Simulation summary

With PBEsol, we obtain for MnS₄SiTl₂ (I4̄2m) a highest Γ-point phonon frequency of the simulation cell of 499.8 1/cm and a largest atomic spin magnetic moment of 4.136 Bohr magnetons.
Calculations on CrCsTe₂ (R3m) (P = 0.5 GPa) with SCAN yield a total magnetic moment per atom of 0.75 μB/atom.
Calculations on CdSb₂Sn (Pmm2) with r2SCAN yield a theoretical density of 5.636 g/cm³ and an average distance from each atom to its closest neighbor of 2.818 angstrom.
With MGGAC, we obtain for BiLaRb₂S₄ (P2/m) (P = 1 GPa) a calculated min. direct gap of 2.917 eV.
Calculations on FeV₁₅ (Cmmm) (P = 8 GPa) with r2SCAN yield a V/N of 12.5 Å³/atom.
Calculations on TaCo (Pnma) with HSE06 yield a calculated electronic band gap of 0.00 eV.
With r2SCAN, we obtain for AuIn₄La₁₂Pd (P6̄2m) (-1.5% biaxial strain parallel to (0001)) a V/N of 31.8 Å³/atom.
With HSE06, we obtain for K₂PdF₆ (potassium hexafluoropalladate(IV)) (Fm3̄m) a calculated min. direct gap of 4.640 eV, a polycrystalline shear modulus in the Voigt-Reuss-Hill approximation of 9.09 GPa, an E_VRH of 23.55 GPa, a single-crystal elastic constant C11 of 31.68 GPa, a single-crystal elastic constant C12 of 12.93 GPa and a single-crystal elastic constant C44 of 8.91 GPa.
With optB88-vdW, we obtain for Ni₇PtSn₈ (P3̄m1) a density of states within about 0.4 eV of the Fermi energy of 0.460 states/eV per atom.
With LDA, we obtain for CaH₆Si (R3̄) a calculated min. direct gap of 2.956 eV.
With HSE06, we obtain for Mg4LaGa3 (P4/mmm) (remark: without LO-TO splitting) a highest phonon wavenumber at q = 0 (without LO–TO splitting) of 272 1/cm.
Calculations on La₂MnO₄ (I4/mmm) with r2SCAN yield a total magnetic moment per atom of 0.64 μB/atom.
Calculations on Rb4TlH5 (R-3m) with SevenNet-0 (machine-learned potential) yield a formation energy of -0.05 eV per atom.
Calculations on In₂NZn (Cmcm) (under uniaxial strain of -3% in the [100] direction) with r2SCAN yield a density of states within about 0.2 eV of the Fermi energy of 0.201 states/eV per atom, a strain energy per atom of 6.583 meV per atom and a σ (uniaxial, tension positive) of -4.299 GPa.
As measured, Ba2LaO6Ru (P-1) has an ordered moment of 1.96 μB (powder, for Ru, neutron diffraction). Calculations on Ba₂LaO₆Ru (R3̄) with r2SCAN+SOC yield a largest atomic spin magnetic moment of 2.087 Bohr magnetons and a maximum magnitude of the site-projected orbital moment of 0.023 Bohr magnetons.
With HSEsol+SOC, we obtain for RhS₂Tl (R3m) a V/N of 19.6 Å³/atom.